With HSE06, we obtain for Sc4PdNi2Cu in R-3m, rhombohedral (remark: without LO-TO splitting) a top zone-centre optical mode of 259 1/cm.

Calculations on PtAu4 in I4/m, tetragonal ((100) in-plane biaxial strain of -1.5%) with PET-OMAD-S (machine-learned potential) (remark: without LO-TO splitting) yield a top zone-centre optical mode of 145 1/cm.

Measurements on NbAs (I41md) find a highest zone-centre phonon of 268 cm⁻¹ (at room temperature, by Raman spectroscopy, on a single crystal). Calculations on NbAs in I41md, tetragonal ((110) in-plane biaxial strain of +2%) with vdW-DF3-opt2 (remark: without LO-TO splitting) yield a top zone-centre optical mode of 266 1/cm.

With PBEsol, we obtain for MnNi2Zn4 in R-3m, rhombohedral (remark: without LO-TO splitting) a top zone-centre optical mode of 265 1/cm.

Calculations on tetragonal VIr (under biaxial strain of +1% in the (100) plane, other dimensions fixed) with PBEsol (remark: without LO-TO splitting) yield a top zone-centre optical mode of 232 1/cm.

Calculations on LiSb3O4Br2 in Amm2 with PBEsol (remark: without LO-TO splitting) yield a top zone-centre optical mode of 537 1/cm.

Calculations on monoclinic Cu2SiS3 with MACE-MPA-0 (machine-learned potential) (remark: without LO-TO splitting) yield a top zone-centre optical mode of 510 1/cm.

Calculations on MgPbSe2 in P-3m1, trigonal with PBEsol (remark: without LO-TO splitting) yield a top zone-centre optical mode of 246 1/cm.

With r²SCAN, we obtain for FeTaF6 in Fm-3m, cubic (remark: doubtful: the run may have ended in a false, metastable or unconverged electronic or spin state; without LO-TO splitting) a top zone-centre optical mode of 541 1/cm.

Calculations on Ca2SiO4 in P21/m, monoclinic with LDA (remark: doubtful; without LO-TO splitting) yield a top zone-centre optical mode of 978 1/cm.

Calculations on ordered MoGe0.5Si1.5 in Cm, monoclinic with MACE-MPA-0 (machine-learned potential) (remark: without LO-TO splitting) yield a top zone-centre optical mode of 376 1/cm.

With PBEsol, we obtain for Pd2AuIn2 in P3m1 (remark: without LO-TO splitting) a top zone-centre optical mode of 208 1/cm.

Calculations on ThSi2-type YSi2 ((110) in-plane biaxial strain of +3%) with PET-OMat-S (machine-learned potential) (remark: without LO-TO splitting) yield a top zone-centre optical mode of 364 1/cm.

With rVV10, we obtain for Al2HfN2 in R-3m, rhombohedral (remark: without LO-TO splitting) a top zone-centre optical mode of 476 1/cm.

Calculations on W2GeC in P63/mmc with HSE06 (remark: without LO-TO splitting) yield a top zone-centre optical mode of 648 1/cm.

With MACE-MPA-0 (machine-learned potential), we obtain for hexagonal NbB2 (+3.6% [11-20]/[0001] shear strain) (remark: without LO-TO splitting) a top zone-centre optical mode of 764 1/cm.

Calculations on MgPd5 in Cmmm, orthorhombic (under 4.5 GPa pressure) with PBEsol (remark: without LO-TO splitting) yield a top zone-centre optical mode of 286 1/cm.

With PBEsol, we obtain for Hf2Ge in I4/mcm, tetragonal (under biaxial strain of -3% in the (001) plane, other dimensions fixed) (remark: without LO-TO splitting) a top zone-centre optical mode of 278 1/cm.

With HSE06, we obtain for Cd3BeSeTe3 in Pmm2, orthorhombic (remark: without LO-TO splitting) a top zone-centre optical mode of 445 1/cm.

With r²SCAN, we obtain for Tl2SnMg2Te4 in C2/m (remark: without LO-TO splitting) a top zone-centre optical mode of 277 1/cm.

When Si3N4 (P63/m) is measured, the highest zone-centre phonon is 1047 cm⁻¹ (Raman). Calculations on spinel Si3N4 with r2SCAN+D3(BJ) (remark: without LO-TO splitting) yield a top zone-centre optical mode of 994 1/cm.

With PET-OMat-S+D3(BJ) (machine-learned potential), we obtain for ZnHg5Se2Te4 in Cm (at 2 GPa) (remark: without LO-TO splitting) a top zone-centre optical mode of 186 1/cm.

With MACE-MPA-0 (machine-learned potential), we obtain for WMo2Pt in P42/mmc, tetragonal (remark: without LO-TO splitting) a top zone-centre optical mode of 169 1/cm.

Calculations on BaPtIn5 in P4/mmm, tetragonal with MACE-MPA-0 (machine-learned potential) (remark: without LO-TO splitting) yield a top zone-centre optical mode of 137 1/cm.